chalcopyrite CuGaS2 (I-42d); DFT-HSE06; formation energy -0.73 eV per atom
Re₂Al (I4/mmm); PBE0; formation energy -0.37 eV per atom
sulvanite Cu3NbS4 (P-43m); rev-vdW-DF2; formation energy -0.62 eV per atom
Be4B (P4/nmm); AM05; formation energy 0.01 eV per atom; vs expt.: formation enthalpy -18.8 kcal/mol (298 K)
bismuth thiophosphate (Ibca); MS2; formation energy -0.35 eV per atom
double perovskite cesium sodium bismuth chloride; PBE+D3; formation energy -1.77 eV per atom
shandite Co₃Sn₂S₂; rVV10; formation energy -0.33 eV per atom
gadolinium orthoferrite (GdFeO₃); BEEF-vdW; formation energy -2.44 eV per atom; vs expt.: formation enthalpy -1360 kJ/mol (298.15 K, solid-state electrochemical cells and DSC)
CeCu₂Si₂ (I4/mmm); RPBE; formation energy -0.57 eV per atom
lacunar spinel GaNb₄S₈; DFT-r2SCAN; formation energy -1.20 eV per atom
ZrI3 (Pmmn); DFT-PBE; formation energy -0.98 eV per atom; vs expt.: ZrI3 (phase not stated): formation enthalpy -397.48 kJ/mol (298 K)
Ba2B6O9(OH)4 (P21); MS2; formation energy -2.32 eV per atom
Tl₃CuNb₂Se₁₂ (P2₁/c); DFT-PBE (remark: it relaxed far from the starting structure); formation energy -0.47 eV per atom
Ga₂SnGeS₆ (Fdd2); LAK; formation energy -0.63 eV per atom
Ce2O3 (P-3m1); HSE06+D3; formation energy -3.65 eV per atom; vs expt.: formation enthalpy -429.31 kcal/mol (hexagonal, 298.15 K, oxygen bomb calorimetry)
rhombohedral titanium(III) fluoride; DFT (LDA); formation energy -3.54 eV per atom; vs expt.: formation enthalpy -343.1 kcal/mol (298 K)
ZnB₁₂O₁₄(OH)₁₀ (P2₁/c); r²SCAN+D3; formation energy -2.08 eV per atom
BaLa2ZnO5 (I4/mcm); RPBE; formation energy -2.62 eV per atom
CsCl-type LuPd (Pm-3m); DFT-HSE06; formation energy -1.01 eV per atom
Bi₃(TeO₆)(BO₃) (P6₃); SCAN; formation energy -1.48 eV per atom
ZrIrSn (P6̄2c); B3LYP; formation energy -0.85 eV per atom
ζ-Fe2N-type divanadium carbide; optB88-vdW; formation energy -0.52 eV per atom; vs expt.: V2C (phase not stated): formation enthalpy -0.504 eV/atom (298 K)
PbCu₂O₂ (C2/c); DFT-PBE; formation energy -0.68 eV per atom
covellite CuS (P63/mmc); DFT-PBEsol; formation energy -0.23 eV per atom; vs expt.: formation enthalpy -53 kJ/mol (hexagonal)